Calculated properties

At the AM05 level, In<sub>2</sub>PbMo<sub>2</sub>O<sub>8</sub> (#166) (remark: doubtful) shows an electron effective mass m* of 1.81 m₀.

At the LDA level, LiNCO (#63) (remark: doubtful: it includes the strain energy of another functional's geometry) shows an enthalpy of formation of -1.1 eV/atom.

At the r²SCAN level, Sr2Sc2O5 (P4/mmm) (on the lattice of Sr2Lu2O5) shows a theoretical band gap of 2.4 eV.

At the WC level, La<sub>4</sub>SeS<sub>4</sub> (#12) shows an average DOS within approximately ±0.2 eV of the Fermi level of 0.500 states/eV per atom.

At the MACE-MPA-0 (machine-learned potential) level, FeNi<sub>6</sub>Ge (#123) (+1.6% uniaxial strain along [001]) shows an elastic strain energy of 1.259 meV per atom and a uniaxial stress (tension positive) of 2.252 GPa.

According to LDA, Cr<sub>2</sub>Pd<sub>3</sub>Pt<sub>5</sub> (#6) (no spin) has an average DOS within approximately ±0.2 eV of the Fermi level of 1.178 states/eV per atom.

At the PBEsol level, InGaZnO<sub>4</sub> (#160) (+1.5% shear strain between [11-20] and [1-100]) shows a theoretical E<sub>g</sub>^dir of 1.126 eV. Experiment gives unstrained InGaZnO4 (R-3m) a band gap of 3.27 eV (powder, optical gap).

At the HSE12s level, CeNiCd (#189) shows a theoretical band gap of 0.0 eV.

At the PBEsol+DMFT level, PtFeP2 (P21/m) shows a maximum dynamically screened moment of a d shell in the paramagnetic state of 0.295 μB, a largest unscreened (instantaneous) d-shell local moment of 1.629 μB and a quasiparticle mass enhancement factor m*/m<sub>b</sub> of 1.325.

At the PBEsol level, Ga<sub>3</sub>Al<sub>5</sub>P<sub>7</sub>As (#160) shows a V/N of 21 Å³/atom.

According to r²SCAN, SrPdIn (P-62m) has an enthalpy of formation of -0.7 eV/atom.

According to WC, CoRu<sub>2</sub>Cu (#123) has an average DOS within approximately ±0.2 eV of the Fermi level of 1.223 states/eV per atom, a ⟨v<sub>F</sub>⟩ of 3.267 10⁵ m/s, a spin polarisation in the vicinity of the Fermi level of -12.00 %, a highest spin magnetic moment among all atomic sites of 0.585 μB and a m<sub>L</sub> (most magnetic element) of 0.025 μB.